First-principles data

Compound  Space group  Case  experiment  Functional  Remark  Result
triclinic ScTi3S6  P1  -  -  GGA-PBE  -  magnetic moment 0.00 μB per atom
trigonal lead(IV) sulfide (PbS2)  P-3m1  -  -  r2SCAN+rVV10  -  magnetic moment 0.00 μB per atom
BaRh2Be2  I4/mmm  no spin  -  r²SCAN  -  theoretical density 6.27 g cm⁻³; cohesive energy per atom 4.52 eV atom⁻¹; density of states at the Fermi energy 0.30 per eV per atom
Ca5Mn3As2F10  Cm  -  -  r2SCAN+U  -  cell volume per atom 15.3 A^3/atom
orthorhombic indium(III) chloride (InCl3)  Cmc2_1  -  -  GGA-PBE  -  magnetic moment 0.00 μB per atom
RhVO4  Cmmm  -  -  r²SCAN  -  theoretical density 6.01 g cm⁻³; energy relative to the most stable decomposition products 55 meV atom⁻¹; cohesive energy per atom 5.38 eV atom⁻¹; density of states at the Fermi energy 0.39 per eV per atom
orthorhombic thallium cadmium chloride (TlCdCl3)  Pnma  -  volume = 26.44 Å³/atom (diffraction)  r2SCANh  -  cell volume per atom 26.7 A^3/atom
trigonal SrSiH8  P-31c  -  -  GGA-PBE  -  magnetic moment 0.00 μB per atom
cubic TmTl3  Pm-3m  -  volume = 25.22 Å³/atom (diffraction)  GGA-PBE  -  cell volume per atom 26.9 A^3/atom
hexagonal Mn3IrH  P6_3/mmc  -  -  r²SCAN  -  maximum local moment m_max 3.23 μ_B; J_s 0.00 T; spin polarization ratio at the Fermi energy (absolute value) 0.0 %; E(lowest non-FM order) − E(FM) -320 meV per magnetic atom
CuAl2-type dimanganese boride  -  -  -  r²SCAN  -  maximum local moment m_max 2.13 μ_B; spin polarization ratio at the Fermi energy (absolute value) 0.0 %
L21 Cu2MnAl  -  -  -  GGA-PBEsol  -  formation energy -0.08 eV atom⁻¹
hexagonal CsSb4O6I  P6/mmm  -  -  r2SCAN+rVV10  -  shear modulus 17 GPa; Young's modulus of elasticity 43 GPa
trigonal Li3Be2V2F13  P312  -  -  r²SCAN  the magnetic order is undecided  magnetic moment 0.20 μB per atom
orthorhombic HfFeB3  Cmcm  -  -  r²SCAN  -  incompressibility 219 GPa
tetragonal YBi2O4Cl  P4/mmm  -  volume = 16.46 Å³/atom (diffraction)  r²SCAN  -  cell volume per atom 16.7 A^3/atom